Calculated properties

Within HSE06, ScAl$_{2}$N$_{3}$ (P3m1) is found to have a computed minimum direct energy gap of 4.271 eV.
Measurements on CdTe (F-43m) find a volume of 34.01 Å³/atom (diffraction). zincblende CdTe (F$\bar{4}$3m) was studied in LDA, where its cell volume per atom equals 32.9 Å3/atom.
Within PBE+U, KBe3CoF9 (P-6c2) is found to have a cell volume per atom of 13.5 Å3/atom.
In the lab, MoSe1.5Te0.5 (alloy, P63/mmc) shows an optical gap of 1.42 eV (1 layer, photoluminescence peak). Within LDA, ordered MoSe$_{1.5}$Te$_{0.5}$ (P3m1) ((0001) in-plane biaxial strain of -1%) is found to have a computed electronic band gap of 0.56 eV.